{"formula": "KZnP", "sg": "P6₃/mmc", "xc": "PET-OMat-S (machine-learned potential)", "average volume per atom [Å³ per atom]": 25.0, "lab value": "volume = 24.48 Å³/atom (diffraction)"}
{"formula": "CuAl₅", "sg": "C2/m", "xc": "MACE-MPA-0 (machine-learned potential)", "average volume per atom [Å³ per atom]": 15.6}
{"formula": "zinc-blende CdS", "case": "(110) in-plane biaxial strain of +0.5%", "xc": "PBEsol", "average volume per atom [Å³ per atom]": 24.9, "lab value": "unstrained CdS (F-43m): volume = 24.81 Å³/atom (diffraction)"}
{"formula": "magnesite (MgCO3)", "sg": "R-3c", "case": "+1.5% biaxial strain in the (0001) plane", "xc": "LDA", "average volume per atom [Å³ per atom]": 9.1, "lab value": "unstrained MgCO3 (R-3c): volume = 9.30 Å³/atom (diffraction)"}
{"formula": "ScCu₃AuSn", "sg": "R3m", "xc": "GAM", "remark": "doubtful: it relaxed to a cell whose proportions differ from the given one's by over 8%", "average volume per atom [Å³ per atom]": 16.9}
{"formula": "ordered NaCl₀.₅I₀.₅", "sg": "I4̄2d", "xc": "r2SCAN", "average volume per atom [Å³ per atom]": 36.1}
{"formula": "CaMg₂NAs", "sg": "P4/mmm", "xc": "N12-SX", "average volume per atom [Å³ per atom]": 16.8}
{"formula": "Ga4AlAs3N2", "sg": "C2", "xc": "r2SCAN", "average volume per atom [Å³ per atom]": 17.2}